Sm2Tl (P63/mmc): theory against experiment

Volume
- experiment: 29.01 Å³/atom (diffraction)
- calculated, GGA-PBE: 30.23 Å³/atom